DFT results

PET-OMat-S (machine-learned potential) run on Cd3Sn2Se2Te3 (space group I4mm), at 2 GPa finished: V/N = 27.3 Å³/atom
LDA run on Ca2Cd3Si (space group R-3m, No. 166) finished: density of electronic states g(E) within roughly 0.2 eV on either side of the Fermi level = 0.483 states/eV per atom
LDA run on 2H-WSe2 (space group P63/mmc), -2% biaxial strain in the (0001) plane finished: V/N = 19.0 Å³/atom; vs experimental value: unstrained WSe2 (P63/mmc): volume = 20.15 Å³/atom (diffraction)
GFN1-xTB (tight binding) run on AlGa4PAs4 (space group Cm, No. 8) finished: V/N = 23.2 Å³/atom
rSCAN run on SrSi2 (space group P-3m1) (remark: doubtful: it includes the strain energy of another functional's geometry) finished: ΔHf = -0.40 eV atom⁻¹; vs experimental value: SrSi2 (I41/amd): formation enthalpy = -120.9 kJ/mol, or -0.4177 eV/atom (298 K, Knudsen effusion mass spectrometry and weight loss)
SCAN run on TaWS4 (space group P-6m2, No. 187) finished: density of electronic states g(E) within roughly 0.2 eV on either side of the Fermi level = 0.376 states/eV per atom
PBE0@PBE run on SnGe7Te8 (space group Cm) finished: theoretical bandgap = 1.40 eV
GGA-PBEsol run on WSe3 (space group P4/mbm), +1.5% biaxial strain in the (001) plane (remark: doubtful: the gap is so narrow that the bands may be crossed or inverted) finished: theoretical bandgap = 0.14 eV